HfSSe [P-3m1, No. 164], under an applied pressure of 8 GPa
functional: rev-vdW-DF2
remark: without LO-TO splitting
highest zone-center phonon frequency: 347 cm⁻¹

B20 cobalt monosilicide, biaxial ε_∥ = -1%, (001) plane
functional: DFT (PBE)
remark: without LO-TO splitting
highest zone-center phonon frequency: 436 cm⁻¹
measured: unstrained CoSi (B20 cubic, P213): highest zone-centre phonon 423.4 cm⁻¹ (single crystal, 40 K, inelastic neutron scattering)

InBN2 [P3m1, No. 156]
functional: PET-OMAD-S (machine-learned potential)
formation energy: 0.05 eV per atom

TiNiCu2Al8 [P422, No. 89], biaxial ε_∥ = -2.4%, (110) plane
functional: SevenNet-l3i5 (machine-learned potential)
energy relative to the unstrained cell: 5.783 meV/atom
mean in-plane stress, positive in tension: -2.541 GPa

TaWAs2 [Pmm2], -1.5% uniaxial strain along [001]
functional: PET-OMAD-S (machine-learned potential)
volume: 16.3 Å³ per atom

Rb3K3Au2O2 [P-4m2]
functional: SevenNet-l3i5 (machine-learned potential)
volume: 32.8 Å³ per atom

LiNbO3-type ZnSnO3 [R3c]
functional: r2SCAN meta-GGA
lattice constant a: 5.280 Å
lattice constant c: 14.04 Å
density: 6.821 g/cm³
mean distance to the nearest neighbour: 2.007 Å
measured: a = 5.262, c = 14.003 Å (powder)

Ti3SiO8 [C2/m, No. 12], +1.6% (001) biaxial strain, out-of-plane dimension fixed
functional: DFT (PBE)
mean electron effective mass: 0.98 electron masses

L10 NiZn
functional: DFT (PBE)
density: 8.552 g/cm³
mean distance to the nearest neighbour: 2.523 Å
lattice constant a: 2.709 Å
lattice constant c: 3.282 Å
shortest distance from Ni to another atom: 2.523 Å
measured: a = 2.751, c = 3.211 Å (tetragonal)

cassiterite (stannic oxide)
functional: GW (G₀W₀@PBE)
calculated smallest direct gap: 2.472 eV
measured: band gap 3.5 eV (rutile)

Hg6ZnS7 [I-4m2], at 2 GPa
functional: DFT-LDA
volume: 23.2 Å³ per atom

w-boron nitride [P6_3mc, No. 186], biaxial ε_∥ = -1.6%, (11-20) plane
functional: DFT (PBE)
hole mass (harmonic mean over directions): 0.697 m_e
energy relative to the unstrained cell: 9.941 meV/atom
mean in-plane stress, positive in tension: -17.16 GPa

Al4PSbAs2 [I-4], +1.6% biaxial strain in the (001) plane
functional: PET-OMAD-S (machine-learned potential)
energy relative to the unstrained cell: 3.626 meV/atom
mean in-plane stress, positive in tension: 1.510 GPa

Y2Ti2O5S2 [I4/mmm], at 8 GPa
functional: PET-MAD-S 1.6+D3(BJ) (machine-learned potential)
volume: 13.9 Å³ per atom

B5N2P3 [Imm2, No. 44]
functional: GFN1-xTB (tight binding)
mean electron effective mass: 0.72 electron masses

ordered Rb0.5Li0.5TaO3 [Fm-3m, No. 225]
functional: DFT-LDA
mean electron effective mass: 0.39 electron masses